DFT results

vdW-DF-cx run on LaRuIn4, (001) film, about 15 Å thick (on the ordered crystal's own axes) finished: calculated band gap = 0.00 eV
DFT-LDA run on Ni₂SrP₂ in I4/mmm finished: calculated band gap = 0.00 eV; vs experiment: Ni2SrP2 (Immm): band gap 0 eV (a metal, no gap)
GGA-PBEsol run on (100)-oriented CoAg₂Ba₂O₂Se₂ surface in I4/mmm, 6.0 Å film finished: calculated band gap = 0.00 eV; vs experiment: bulk CoAg2Ba2O2Se2 (I4/mmm): band gap 1.49 eV (optical)
HSE run on (110)-oriented AlHfC₂ surface in P4/mmm, 11.3 Å film finished: calculated band gap = 0.00 eV
HSE run on AgRaNaAs₂ in F222 finished: calculated band gap = 0.00 eV
r2SCAN+SOC run on Sc4FeBi in C2/c, (001) surface, 7.7 Å film finished: calculated band gap = 0.00 eV
DFT-LDA run on (11-20)-oriented ZnTi₄GeC₂ surface in P-6m2, 6.1 Å film finished: calculated band gap = 0.00 eV
GGA-PBEsol run on (110)-oriented Ni₄Fe₃Mn₃ surface in P4/mmm, 5.2 Å film finished: calculated band gap = 0.00 eV
DFT-LDA run on tetragonal BiOBr, atomically thin sheet, 3 layers finished: calculated band gap = 2.10 eV; vs experiment: bulk BiOBr (tetragonal layered BiOBr, P4/nmm): band gap 2.79 eV (powder, UV-visible diffuse reflectance)
HSE run on SnCdSCl₂ in Cmcm, atomically thin sheet, 1 layer finished: calculated band gap = 3.93 eV; vs experiment: bulk SnCdSCl2 (orthorhombic): band gap 2.87 eV
HSE run on (110)-oriented CoSnGe surface in F-43m, 10.4 Å film finished: calculated band gap = 0.00 eV
LAK run on SnAg₂CaGe in Cmcm finished: calculated band gap = 0.00 eV
HSE03 run on GaAuZr in P6₃mc finished: calculated band gap = 0.00 eV
HSE run on Fe2SN3 in Pm (remark: doubtful: it relaxed to a cell whose proportions differ from the given one's by over 8%) finished: calculated band gap = 0.00 eV
HSE run on NaCdAs in Pnma, (001) surface, 4.0 Å film finished: calculated band gap = 1.20 eV
rVV10 run on Zn4Te3Se in I4mm finished: calculated band gap = 0.44 eV